Calculated properties

With PBEsol, we obtain for U2N3 [P-3m1] a DOS near E_F (about ±0.2 eV) of 1.004 states/eV per atom, a spin polarisation in the vicinity of the Fermi level of 72.71 % and a largest local spin magnetic moment μ_spin of 1.107 μB.
Calculations on TaW [No. 146] with r2SCAN yield a DOS near E_F (about ±0.4 eV) of 0.835 states/eV per atom and a ΔE_mix vs. Pm-3n Ta and Pm-3n W of -7.674 meV atom⁻¹.
Calculations on In2Al3Sb5 [No. 44] with PET-MAD-S 1.6 (machine-learned potential) yield a volume per atom of 31.6 Å3/atom.
Calculations on the point defect V_Au× in KAuSe2 [No. 127] (32-atom simulation cell) with PBEsol (remark: doubtful) yield a net spin magnetic moment per cell of 0.322 μB and a largest local spin magnetic moment μ_spin of 0.027 μB.
With PBEsol, we obtain for the point defect V_Mo× (site 2 of 2) in Mo2RhPt [No. 25] (32-atom cell, μ_i = μ_i(pure element)) a defect formation energy of 2.89 eV.
With PBEsol, we obtain for a (11-20) slab of LaScP2 (~12 Å thick, indexed on the ordered crystal's axes, outermost La replaced by Y) a DOS near E_F (about ±0.2 eV) of 0.362 states/eV per atom.
With r2SCAN+SOC, we obtain for La3As2S(010) surface [No. 71] (9.0 Å slab) a DOS near E_F (about ±0.2 eV) of 0.295 states/eV per atom.
With r2SCAN, we obtain for W3Ta2MoAl2 [No. 6] a Hill-averaged shear modulus G_H of 128.9 GPa, an E_Hill of 326.9 GPa, a mixing energy relative to W3Mo3Al2 and W3Ta3Al2 in the Pmm2 structure of -31.46 meV atom⁻¹, a Hill-averaged Poisson ratio of 0.268, an aggregate compressional wave velocity V_P of 5.419 km s⁻¹ and a transverse sound velocity v_t of the polycrystalline aggregate of 3.050 km s⁻¹.
Calculations on Sn4Ge4Se7S5 [No. 1] with HSE12s (remark: doubtful: it includes the strain energy of another functional's geometry) yield a mixing energy relative to SnGeSe3 and SnGeS3 in the P21/c structure of 6.755 meV atom⁻¹.
Calculations on a neutral Se interstitial in Cd5ZnSeTe5 [Cm] (36-atom cell) with PBE0 yield a theoretical widest DOS gap near the Fermi level E_F of 2.349 eV and a theoretical energy gap between occupied and unoccupied states of 2.349 eV.
Calculations on a (10-10) slab of Fe2Ge (thickness ≈ 11 Å) with r2SCAN yield an E_vac − E_F of 4.65 eV.
Calculations on magnesium selenide [No. 217] with PET-MAD-S 1.6 (machine-learned potential) yield a Hill-averaged shear modulus G_H of 7.46 GPa, an E_Hill of 20.88 GPa, an elastic stiffness coefficient c11 of 36.91 GPa, an elastic stiffness coefficient c12 of 33.47 GPa, an elastic stiffness coefficient c44 of 17.47 GPa and a Hill-averaged Poisson ratio of 0.399.
Calculations on Cu8Se [I4/mmm] with HSE06 yield a theoretical E_gap of 0.00 eV.
Calculations on CaTlSbCl6 [No. 149] with mBEEF yield a m_h* (harmonic average over directions) of 1.803 m_0.
With OFR2, we obtain for Y2Pt6Si [No. 12] a DOS near E_F (about ±0.2 eV) of 0.388 states/eV per atom.
Calculations on the point defect In_Zr (site 1 of 2) in HfZr2TiSe8 [No. 156] (sublattice concentration 1/8) with HSE06+D3(BJ) yield a theoretical widest DOS gap near the Fermi level E_F of 0.473 eV and a theoretical energy gap between occupied and unoccupied states of 0.000 eV.
Calculations on Y3Fe2B2N3(100) surface [No. 139] (3.4 Å slab) with LDA yield a DOS near E_F (about ±0.2 eV) of 0.490 states/eV per atom and a largest local spin magnetic moment μ_spin of 2.015 μB.
Calculations on Ni8P(100) surface [No. 139] (10.9 Å slab) with HSE06 (remark: doubtful) yield an E_vac − E_F of 4.07 eV.
Calculations on RuNi2Al3 [No. 164] with BEEF-vdW yield a DOS near E_F (about ±0.4 eV) of 0.531 states/eV per atom.
Calculations on Ti2Ni(110) surface [No. 63] (8.5 Å slab) with SevenNet-0 (machine-learned potential) yield an E_surf of 1.74 J m⁻².
When Cs2TeBr6 (Fm-3m) is measured, the optical gap is 2.68 eV (powder, UV-visible absorption). Calculations on vacancy-ordered double perovskite Cs2TeBr6 [Fm-3m] with r2SCAN yield a theoretical widest DOS gap near the Fermi level E_F of 2.244 eV and a theoretical energy gap between occupied and unoccupied states of 2.244 eV.
Calculations on CoFe(110) surface [No. 221] (9.9 Å slab) with LDA yield a DOS near E_F (about ±0.2 eV) of 0.766 states/eV per atom, a spin polarisation in the vicinity of the Fermi level of -53.69 %, a largest local spin magnetic moment μ_spin of 2.777 μB, an E_MCA (positive: easy axis, negative: easy plane) of 0.037 meV atom⁻¹, a MAE per unit area of the film (positive for easy axis) of 0.544 mJ/m² and a m_L (most magnetic element) of 0.063 μB.
Calculations on the (110) surface of VPt4Pd2 [C2/m] (7.0 Å film) with r2SCAN yield an average nearest-neighbor distance of 2.481 angstrom, a film thickness measured between the outermost atomic centers of 6.073 angstrom and a smallest interatomic separation of 2.359 angstrom.
With r2SCAN, we obtain for Mo substituting for Ti in rhombohedral BaTiO3 [R3m] (1 in 7) an a-axis length of 5.665 angstrom, a unit-cell parameter c of 6.943 angstrom, a ⟨d_NN⟩ (dopant site, 6-fold coordination) of 1.982 angstrom and a ΔV/V (per-atom volumes) of -0.961 %.
With r2SCAN, we obtain for Ga2BiSbO8 [Cmmm] a volume per atom of 11.2 Å3/atom.
With rVV10, we obtain for the point defect S_Ti× (site 2 of 2) in ZrTi4S10 [No. 164] (45-atom simulation cell) (remark: doubtful: the average over energy may be far from the value at the Fermi level itself, and can even change the other way) a DOS near E_F (about ±0.4 eV) of 0.185 states/eV per atom.
With HSE06, we obtain for the point defect Cu_i× in InGa6As7 [No. 146] (28-atom cell, μ_i = μ_i(pure element)) (remark: doubtful: it includes the strain energy of another functional's geometry) a defect formation energy of 2.23 eV.
With PBEsol, we obtain for Ba2HfOS3 [No. 71] a lowest zone-center optical phonon frequency (negative if imaginary) of -45.58 cm-1.
With r2SCAN, we obtain for Ta2Rh [No. 140] a DOS near E_F (about ±0.2 eV) of 0.719 states/eV per atom.
Calculations on Si2SSe3 [No. 12] with MACE-MPA-0+D3(BJ) (machine-learned potential) yield a volume per atom of 27.3 Å3/atom.
With MS1, we obtain for wolframite-type scandium tantalate a theoretical widest DOS gap near the Fermi level E_F of 4.491 eV and a theoretical energy gap between occupied and unoccupied states of 4.491 eV.
With r2SCAN, we obtain for the (010) surface of Co5Pt6Cu [Cmmm] (11.4 Å film) an E_surf of 2.14 J m⁻².